Computed values

With PBEsol, we obtain for Pb2CdS2Se in Imm2 an average volume per atom of 24.6 Å³/atom. With MACE-MPA-0+D3(BJ) (machine-learned potential), we obtain for the yttrium tungsten nitride YWN3 in C2/c an average volume per atom of 14.9 Å³/atom. With HSE06, we obtain for the niobium sulfide NbS in P-6m2 an average volume per atom of 15.2 Å³/atom. Measurements on it find a volume of 15.55 Å³/atom (diffraction). Calculations on ZrMo2SnS8 in P2/m (at 4 GPa) with r²SCAN+rVV10 yield an average volume per atom of 18.8 Å³/atom. Calculations on Sn2C13Si in P3m1 with GFN1-xTB (tight binding) yield an average volume per atom of 8.5 Å³/atom. With HSE06, we obtain for SiC in P3m1 (+2% uniaxial strain along [1-100]) an average volume per atom of 10.4 Å³/atom. In experiments on unstrained SiC (24-layer polytype, R3m), the volume is 10.37 Å³/atom (diffraction). Calculations on LiNbPt2 intermetallic in P4/mmm (+1% biaxial strain in the (001) plane) with r2SCAN yield an average volume per atom of 14.6 Å³/atom. Calculations on WCo3Ni4 intermetallic in I4/mmm with EAM (force field) yield an average volume per atom of 11.5 Å³/atom.